We ran r2SCAN on TaNi$_{2}$ in #139 and found that its density of states within about 0.4 eV of the Fermi level is 0.425 states/eV per atom and its highest zone-centre vibration of the computed cell is 258.6 cm⁻¹. When YNi$_{2}$Cu$_{4}$ in #139 is calculated with SevenNet-l3i5 (machine-learned potential) (remark: without LO-TO splitting), the top optical phonon is 277 cm⁻¹. When Zr$_{2}$TaSe$_{4}$Te$_{2}$ in #12 is calculated with PBEsol, the volume is 25.4 Å³ per atom. We ran HLE17 on Al$_{2}$SbAs in #115 ((1+1) SL) and found that its calculated band gap is 1.38 eV. We ran r2SCAN on Pb$_{3}$SnO$_{6}$ in #148 (+2% uniaxial deformation along [11$\bar{2}$0]) (remark: without LO-TO splitting) and found that its top optical phonon is 658 cm⁻¹. When Zr$_{2}$PbGeS$_{6}$Se$_{2}$ in #8 (+0.5% biaxial strain parallel to (100)) is calculated with rVV10 (remark: without LO-TO splitting), the top optical phonon is 494 cm⁻¹. When HfV$_{3}$N$_{4}$ in #139 is calculated with r2SCAN, the density of states within about 0.2 eV of the Fermi level is 0.829 states/eV per atom. When HfCo3B in Pm-3m is calculated with HSE06, the shear modulus (Hill average) is 124.0 GPa, the Young's modulus (Hill average) is 318.4 GPa, the elastic constant C11 is 475.7 GPa, the elastic constant C12 is 130.4 GPa, the elastic constant C44 is 99.13 GPa and the Poisson's ratio (Hill average) is 0.284. In experiments on TiO2 (anatase, I41/amd), the band gap is 3.2 eV. We ran r2SCAN+rVV10 on titanium dioxide (TiO$_{2}$) in #14 and found that its calculated band gap is 3.80 eV. We ran r2SCAN on InSnSb in #216 and found that its lowest optical phonon at the zone centre (negative if imaginary) is 59.72 cm⁻¹. As measured, ZrS3 (P21/m) has a smallest direct gap of 2.57 eV (ZrSe3 type, single crystal, E perpendicular to b, optical absorption). We ran revM11 on zirconium trisulfide (ZrS$_{3}$) in #11 and found that its calculated smallest direct gap is 7.066 eV. When Ca$_{2}$CN$_{2}$F$_{2}$ in #164 is calculated with PET-MAD-S 1.6 (machine-learned potential), the bulk modulus is 77 GPa. We ran r2SCAN+D3(BJ)-ATM on GaAl4N5 in Imm2 (remark: doubtful) and found that its mean electron mass is 0.38 electron masses. When Al$_{2}$IClBr$_{4}$ in #1 is calculated with rev-vdW-DF2, the hole mass (harmonic mean over directions) is 1.240 m_e. We ran PBEsol on Sc3AlN4 in I4/mmm (+0.5% biaxial strain in the (001) plane) and found that its energy relative to the unstrained cell is 0.627 meV/atom and its mean in-plane stress, positive in tension is 2.156 GPa. We ran r2SCAN on ZnSiSbAs in I212121 and found that its hole mass (harmonic mean over directions) is 0.137 m_e, its highest zone-centre vibration of the computed cell is 366.6 cm⁻¹ and its energy of mixing from ZnSiAs2 and ZnSiSb2 in the I-42d structure is 36.05 meV/atom. When Hf$_{3}$W$_{3}$Ge$_{2}$Si in #189 (using the Ti$_{3}$W$_{3}$Ge$_{2}$Si cell parameters) is calculated with PBEsol, the calculated band gap is 0.00 eV. When MnPbO$_{3}$ in #148 is calculated with BLYP, the net moment is 0.00 μB per atom. When Sc$_{6}$NiRu$_{2}$Ir$_{3}$ in #12 is calculated with r2SCAN+SOC, the density of states within about 0.4 eV of the Fermi level is 0.334 states/eV per atom. When TiTa$_{2}$C$_{3}$ in #71 is calculated with r2SCAN, the volume is 10.8 Å³ per atom. When Pb$_{3}$CdTe$_{4}$ in #47 is calculated with HSE06, the volume is 32.9 Å³ per atom. When ScCdGaAl in #47 is calculated with r2SCAN, the density is 5.742 g/cm³, the mean distance to the nearest neighbour is 2.936 Å, the lattice constant a is 4.127 Å, the lattice constant b is 4.178 Å, the lattice constant c is 4.261 Å and the mean distance from the Cd site to its 12 nearest neighbours is 2.962 Å. When YScGa$_{2}$O$_{4}$Se$_{2}$ in #107 is calculated with AM05, the mean electron mass is 0.23 electron masses. We ran PBEsol on Ti$_{2}$PdAl$_{8}$ in #123 (remark: without LO-TO splitting) and found that its top optical phonon is 351 cm⁻¹. When yavapaiite-type SrGeP$_{2}$O$_{8}$ in #12 (+1% uniaxial deformation along [010]) is calculated with HSE06, the calculated smallest direct gap is 6.570 eV. We ran r2SCAN on Ca$_{4}$Cu$_{3}$AuGa$_{2}$ in #8 (+1% biaxial strain parallel to (001)) and found that its density of states within about 0.2 eV of the Fermi level is 0.459 states/eV per atom, its energy relative to the unstrained cell is 1.538 meV/atom and its mean in-plane stress, positive in tension is 1.149 GPa. We ran r2SCAN on Al2GaSb3 in R3 and found that its lowest optical phonon at the zone centre (negative if imaginary) is 48.26 cm⁻¹. We ran PBEsol on LaInF$_{6}$ in #225 and found that its shear modulus (Hill average) is 26.08 GPa, its Young's modulus (Hill average) is 70.11 GPa, its elastic constant C11 is 189.7 GPa, its elastic constant C12 is 17.56 GPa and its elastic constant C44 is 8.18 GPa. When BaZnGe in #194 is calculated with OFR2, the density of states within about 0.2 eV of the Fermi level is 0.232 states/eV per atom. When Hf$_{2}$IrCo$_{3}$ in #166 is calculated with PBEsol (remark: doubtful: it relaxed to a cell whose proportions differ from the given one's by over 8%), the transverse speed of sound in a polycrystal is 2.777 km/s and the elastic Debye temperature is 384.5 K. When B$_{6}$NP$_{5}$ in #25 is calculated with PET-OMat-S (machine-learned potential), the bulk modulus is 169 GPa. When beta-Ge3N4 in P63/m (-3% biaxial strain in the (10-10) plane) is calculated with PBEsol, the energy relative to the unstrained cell is 24.75 meV/atom and the mean in-plane stress, positive in tension is -10.96 GPa.